First-principles data

Within evGW0@r2SCAN, Cd3STe2 in Imm2 is found to have a calculated VBM–CBM gap of 1.59 eV.
AlSn3Cu2 in Fmm2 (-3.6% uniaxial strain along [010]) was studied in DFT (LDA), where its volume equals 18.2 Å3/atom.
Within OFR2, Nb4Mo3Pt in Pmmm, No. 47 is found to have a DOS within ~0.2 eV of EF of 0.700 states/eV per atom.
Ru2AuAl3 in P4/mmm, No. 123 was studied in PET-OMat-S (machine-learned potential), where its stiffness matrix element C44 equals 76.14 GPa, its isotropic Poisson ratio (VRH) equals 0.278, its polycrystalline P-wave velocity equals 5.518 km s⁻¹, its polycrystalline transverse sound velocity equals 3.058 km s⁻¹ and its Debye temperature ΘD from the average sound velocity equals 417.3 K.
Within DFT-PBEsol, InGaB2As4 in Amm2 is found to have an arithmetic mean of the Voigt and Reuss shear moduli of 51.16 GPa, a VRH-averaged elastic modulus E of 128.4 GPa, an isotropic Poisson ratio (VRH) of 0.255, a Vickers hardness predicted by an empirical model of 7.726 GPa, a polycrystalline P-wave velocity of 5.299 km s⁻¹ and a polycrystalline transverse sound velocity of 3.038 km s⁻¹.
Within r2SCAN+SOC, GaBPSb in I2_12_12_1, No. 24 is found to have a volume of 18.9 Å3/atom.
Within vdW-DF-cx, Be2Zn3Se4Te in R3m is found to have a calculated VBM–CBM gap of 1.50 eV.
Within DFT-PBEsol, AlInO2 in I4mm, No. 107 is found to have a bulk modulus K of 110 GPa.
MgZr2Rh3 in P4/mmm, No. 123 (same cell size and shape as MgTi2Rh3) was studied in DFT-r2SCAN, where its bulk resistivity at room temperature equals 36.0 uOhm cm.
Within PET-OMAD-S (machine-learned potential), kesterite-type Cu2ZnSnSe4 is found to have a volume of 22.6 Å3/atom. When Cu2ZnSnSe4 (I-42m) is measured, the volume is 22.93 Å³/atom (diffraction).
Within DFT (LDA), Ti2SiN in P6_3/mmc, No. 194 is found to have a DOS within ~0.2 eV of EF of 0.357 states/eV per atom.
Within rev-vdW-DF2, CaO (+1.6% uniaxial deformation along [110]) is found to have an energy difference ΔE with respect to the unstrained lattice of 2.064 meV/atom and a uniaxial stress (tension positive) of 2.931 GPa.
TaNb in P2_1/m, No. 11 was studied in PET-OMat-S (machine-learned potential), where its lowest ω_opt(Γ) (< 0 if imaginary) equals 83.86 cm⁻¹.
LaNi3Cu2 in P6/mmm, No. 191 was studied in DFT-HSE06, where its calculated VBM–CBM gap equals 0.00 eV. Experiment gives LaNi3Cu2 (P6/mmm) a band gap of 0 eV (Haucke compound, a metal, no gap).
InCuS2 in P3m1 was studied in DFT-PBEsol, where its calculated VBM–CBM gap equals 0.16 eV. As measured, InCuS2 (tetragonal, I-42d) has a band gap of 1.5 eV (direct).
CsRbHOCl in P1 was studied in GAM, where its bulk modulus K equals 12 GPa.
SrRu2O6 in P-31m, No. 162 (+1.6% biaxial (10-10) strain at constant perpendicular cell length) was studied in DFT-PBEsol (remark: without LO-TO splitting), where its highest-frequency Γ mode without LO–TO splitting equals 645 cm⁻¹. In experiments on unstrained SrRu2O6 (layered hexagonal, Ru honeycomb, P-31m), the highest zone-centre phonon is 632.5 cm⁻¹ (powder, 300 K, polarized Raman).
BaSrFe2O6 in Fm-3m, No. 225 was studied in WC (remark: doubtful: it includes the strain energy of another functional's geometry), where its formation energy from the elements equals -2.01 eV/atom.
HfZrMoCu in F-43m, No. 216 (same cell size and shape as HfZrMoIr) was studied in r2SCAN+rVV10, where its DOS within ~0.2 eV of EF equals 0.668 states/eV per atom and its average Fermi velocity equals 4.367 10⁵ m/s.
Hf2W3Mn in R-3m, No. 166 was studied in AM05, where its calculated VBM–CBM gap equals 0.00 eV.
Within SevenNet-l3i5 (machine-learned potential), AlBP2 in P3m1, No. 156 (under an applied pressure of 5 GPa) is found to have a volume of 15.0 Å3/atom.
Within DFT-r2SCAN, B2PN in P-4m2, No. 115 is found to have a lowest ω_opt(Γ) (< 0 if imaginary) of 427.9 cm⁻¹.
Within r2SCAN+rVV10, TlMnF6 in R-3, No. 148 is found to have a DOS within ~0.2 eV of EF of 0.338 states/eV per atom, a spin polarization P close to the Fermi level of 100 % and a largest on-site spin moment of 3.420 Bohr magnetons.
Within PET-OMat-S+D3(BJ) (machine-learned potential), In2GaAlAs4 in P-4m2, No. 115 is found to have a volume of 25.6 Å3/atom.
MgHg2Zn2S5 in R3m, No. 160 was studied in DFT-r2SCAN, where its lowest ω_opt(Γ) (< 0 if imaginary) equals 21.21 cm⁻¹, its lattice thermal conductivity (κxx + κyy + κzz)/3 at 300 K equals 2.092 W/m·K, its lattice thermal conductivity perpendicular to the c axis at 300 K equals 2.821 W/m·K and its average κL at 300 K (isotopically pure) equals 2.146 W/m·K.
Within DFT-PBEsol, WCo3Al2 in P4/mmm, No. 123 (remark: without LO-TO splitting) is found to have a highest-frequency Γ mode without LO–TO splitting of 392 cm⁻¹.
Within DFT-r2SCAN, LaCoNiP2 in I-4m2, No. 119 (biaxial ε∥ = -1%, (001) plane) is found to have a cell length a of 3.769 Å, a density of 6.602 g/cc, a nearest-neighbor distance averaged over all atoms of 2.406 Å, a shortest center-to-vertex distance in the La coordination polyhedron of 3.126 Å, a first-shell La bond distance (max.) of 3.391 Å and an ε⊥ (normal to the (001) plane) of 1.341 %.
Within DFT-r2SCAN, Ta5Cr in C2/m, No. 12 (+2% uniaxial deformation along [001]) is found to have a DOS within ~0.2 eV of EF of 1.141 states/eV per atom, an energy difference ΔE with respect to the unstrained lattice of 3.567 meV/atom and a uniaxial stress (tension positive) of 3.252 GPa.
Sb2Te2Se in Immm was studied in DFT-PBEsol, where its lowest ω_opt(Γ) (< 0 if imaginary) equals 20.38 cm⁻¹.
Within DFT-HSE06, beta-NbNO (biaxial ε∥ = +0.5%, (010) plane) is found to have a calculated minimum direct band gap of 3.012 eV, an energy difference ΔE with respect to the unstrained lattice of 0.800 meV/atom and an average in-plane stress (σxx + σyy)/2 (tensile > 0) of 2.414 GPa. As measured, NbNO (P21/c) has a band gap of 2.1 eV (film).
Within DFT-HSE06, Sr2MgCrO6 in I4/m, No. 87 (remark: doubtful) is found to have a formation energy from the elements of -2.26 eV/atom.
LaNiCuGa in R3m, No. 160 (+1.5% uniaxial deformation along [1-100]) was studied in rev-vdW-DF2, where its DOS within ~0.2 eV of EF equals 0.708 states/eV per atom and its average Fermi velocity equals 3.896 10⁵ m/s.